We ran DFT-r2SCAN on tetragonal Ir2PtNi (space group I-4m2, tetragonal) and found that its lattice constant a is 3.786 Å, its lattice constant c is 7.585 Å, its density is 19.49 g/cm³, its mean distance to the nearest neighbour is 2.677 Å and its shortest distance from Pt to another atom is 2.677 Å. We ran DFT-r2SCAN on orthorhombic Hf3Fe (space group Cmcm, orthorhombic) ((001) plane strained biaxially by +3%) and found that its lattice constant a is 3.315 Å, its lattice constant b is 11.14 Å, its lattice constant c is 8.468 Å, its density is 12.56 g/cm³, its mean distance to the nearest neighbour is 2.589 Å and its shortest distance from Hf to its first shell of neighbours is 2.565 Å. We ran DFT-PBEsol on tetragonal Ti3Co5Al2 (space group P4/mmm, tetragonal) ((001) plane strained biaxially by +2.4%) and found that its lattice constant a is 2.978 Å, its lattice constant c is 13.92 Å, its density is 6.621 g/cm³, its mean distance to the nearest neighbour is 2.514 Å, its shortest distance from Ti to its first shell of neighbours is 2.499 Å and its longest distance from Ti to its first shell of neighbours is 2.978 Å. When Sr6In2O (space group Fm-3m) (-1% uniaxial strain along [111]) is calculated with DFT-r2SCAN, the lattice constant a is 10.66 Å, the density is 4.235 g/cm³, the mean distance to the nearest neighbour is 2.833 Å, the shortest distance from Sr to its first shell of neighbours is 2.570 Å, the longest distance from Sr to its first shell of neighbours is 2.570 Å and the mean transverse strain is 0.196 %. Experiment gives KH2PO3S (Cm) a = 6.549, b = 6.317, c = 5.894 Å (293 K, X-ray diffraction, on the paper's own axes). We ran DFT-r2SCAN on monoclinic KH2PO3S (space group Cm, monoclinic) and found that its lattice constant a is 6.493 Å, its lattice constant b is 6.291 Å, its lattice constant c is 5.894 Å, its density is 2.224 g/cm³, its mean distance to the nearest neighbour is 1.489 Å and its β of the conventional cell is 109.3 °. We ran DFT-PBEsol on Sc2MnNi3 (space group Cmmm) (+1.6% uniaxial strain along [001]) and found that its lattice constant a is 4.121 Å, its lattice constant b is 12.56 Å, its lattice constant c is 3.239 Å, its density is 6.357 g/cm³, its mean distance to the nearest neighbour is 2.563 Å and its shortest distance from Ni to its first shell of neighbours is 2.527 Å. As measured, unstrained CuAlO2 (delafossite, R-3m) has a = 2.852, c = 16.83 Å (powder X-ray diffraction). As measured, unstrained CuAlO2 (rhombohedral, R-3m) has a density of 5.104 g/cm³ (X-ray). When 3R-CuAlO2 (ε_[0001] = +1%, uniaxial) is calculated with DFT-HSE06, the lattice constant a is 2.846 Å, the lattice constant c is 17.12 Å, the density is 5.082 g/cm³, the mean distance to the nearest neighbour is 1.889 Å, the shortest distance from Cu to its first shell of neighbours is 1.882 Å and the longest distance from Cu to its first shell of neighbours is 1.882 Å. In the lab, C18H12F4 (P-1) shows a = 6.752, b = 7.414, c = 7.515 Å (single crystal, 183 K, single-crystal X-ray diffraction, on the paper's own axes). We ran HSE06+D3 on triclinic C18H12F4 (space group P-1, triclinic) (ε_[010] = +1%, uniaxial) and found that its lattice constant a is 6.671 Å, its lattice constant b is 7.370 Å, its lattice constant c is 7.523 Å, its density is 1.461 g/cm³, its mean distance to the nearest neighbour is 1.165 Å and its shortest distance from C to its first shell of neighbours is 1.079 Å.